{"formula": "InSc2YN4", "sg": "P2/m, no. 10", "xc": "MACE-MPA-0 (machine-learned potential)", "remark": "without LO-TO splitting", "ω_max(Γ) [cm^-1]": 583}
{"formula": "alpha-SnS", "sg": "Pnma, no. 62", "case": "ε_biax = -0.8% in the (001) plane", "xc": "HSE", "calculated band gap Eg [eV]": 1.4, "lab value": "unstrained SnS (herzenbergite, Pnma): band gap 1.1 eV (indirect)"}
{"formula": "C8H10", "sg": "Pbca, no. 61", "xc": "rVV10", "remark": "doubtful: two programs disagree under rVV10", "volume [A^3/atom]": 9, "lab value": "volume 9.77 Å³/atom (150 K, diffraction)"}
{"formula": "AuCoBa2N2", "sg": "Pmmm, no. 47", "xc": "GGA-PBEsol", "ΔHf [eV atom⁻¹]": -0.4}
{"formula": "VZr2HfN4", "sg": "Cm, no. 8", "case": "-0.75% [100] uniaxial strain", "xc": "PBEsol+DMFT", "highest long-lived on-site d-electron moment in the paramagnetic (PM) phase [μ_B]": 1.953, "largest unscreened (instantaneous) d-shell local moment [μ_B]": 2.434}
{"formula": "AlCoNbLi", "sg": "P-43m, no. 215", "xc": "GGA-PBEsol", "ΔHf [eV atom⁻¹]": -0.2}
{"formula": "zinc blende HgS", "xc": "rev-vdW-DF2", "VRH shear modulus G [GPa]": 13.00, "modulus of elasticity (Hill average) [GPa]": 36.11, "energy per atom referenced to the P3221 structure [meV atom⁻¹]": 27.72, "Poisson's ratio νH in the Hill approximation": 0.389, "polycrystalline longitudinal elastic wave velocity vl [km s⁻¹]": 3.132, "polycrystalline transverse sound velocity [km s⁻¹]": 1.333, "lab value": "HgS (cinnabar, P3121): longitudinal speed of sound 2.4 km/s, transverse speed of sound 1.27 km/s"}
{"formula": "AlNiTi6", "sg": "Pm-3, no. 200", "xc": "GGA-PBEsol", "volume [A^3/atom]": 15}
{"formula": "HfSe2", "sg": "R-3m", "xc": "rev-vdW-DF2", "VRH shear modulus G [GPa]": 16.61, "modulus of elasticity (Hill average) [GPa]": 42.61, "elastic stiffness c11 [GPa]": 113.7, "elastic stiffness c12 [GPa]": 23.37, "elastic stiffness c13 [GPa]": 8.91}
{"formula": "InGeP", "sg": "Cm, no. 8", "xc": "PET-OMat-S (machine-learned potential)", "remark": "without LO-TO splitting", "ω_max(Γ) [cm^-1]": 272}
{"formula": "AgBr3", "sg": "R-3m, no. 166", "xc": "GW (G0W0 from HSE06)", "calculated band gap Eg [eV]": 2.0}
{"formula": "Cu7Ni2", "sg": "Immm, no. 71", "xc": "PET-OMat-S (machine-learned potential)", "volume [A^3/atom]": 12}
{"formula": "PtSn2NbTe7Se", "sg": "Pm, no. 6", "case": "-2.25% [001] uniaxial strain", "xc": "MS1", "N(E) within ~0.4 eV of EF [states/eV per atom]": 0.512}
{"formula": "Fe2InTaO6", "sg": "R3", "xc": "PET-OMat-S (machine-learned potential)", "volume [A^3/atom]": 12}
{"formula": "Al3GaSbAs3", "sg": "P3m1, no. 156", "xc": "PET-OMAD-S (machine-learned potential)", "bulk modulus B0 [GPa]": 60}
{"formula": "BeCP2", "sg": "I-42d, no. 122", "xc": "HSE", "volume [A^3/atom]": 19}
{"formula": "rock salt CdS", "sg": "Fm-3m, no. 225", "case": "ε_biax = +2.4% in the (111) plane", "xc": "HSE", "calculated band gap Eg [eV]": 1.2, "lab value": "unstrained CdS (P63mc): band gap 2.5 eV"}
{"formula": "MoCoMn3Ge3", "sg": "P6322, no. 182", "xc": "GGA-PBEsol", "net spin moment [μ_B/atom]": 1.3}
{"formula": "Mn12Si5", "sg": "R32, no. 155", "xc": "GGA-PBEsol", "volume [A^3/atom]": 11}
{"formula": "C10H7Sb3", "sg": "P-1, no. 2", "xc": "DFT-LDA", "calculated smallest valence-to-conduction band gap at the same k-point [eV]": 1.016}
{"formula": "NbTlNa2O4", "sg": "I-42m, no. 121", "case": "ε_biax = -1% in the (110) plane", "xc": "r²SCAN", "hole effective mass mh* harmonically averaged over directions [m_e]": 2.051, "strain energy Es [meV atom⁻¹]": 0.669, "half-trace of the in-plane stress tensor (compression negative) [GPa]": -0.541}
{"formula": "Zr2V4Mo2Si3Ge", "sg": "C2", "case": "on the lattice of Zr2Ta4Mo2Si3Ge", "xc": "GGA-PBEsol", "N(E) within ~0.4 eV of EF [states/eV per atom]": 1.015}
{"formula": "MnGaAl3", "sg": "Imma", "case": "+1.5% biaxial strain in the (001) plane", "xc": "optPBE-vdW", "N(E) within ~0.2 eV of EF [states/eV per atom]": 0.418, "spin polarisation near the Fermi level [%]": -0.35, "maximum atom-resolved spin moment [μ_B]": 0.671}
{"formula": "FeScSrBaO6", "sg": "F-43m, no. 216", "xc": "HSE", "remark": "not the ground state", "Poisson's ratio νH in the Hill approximation": 0.242, "polycrystalline longitudinal elastic wave velocity vl [km s⁻¹]": 7.166, "polycrystalline transverse sound velocity [km s⁻¹]": 4.180, "Debye temperature (elastic) [K]": 598.7}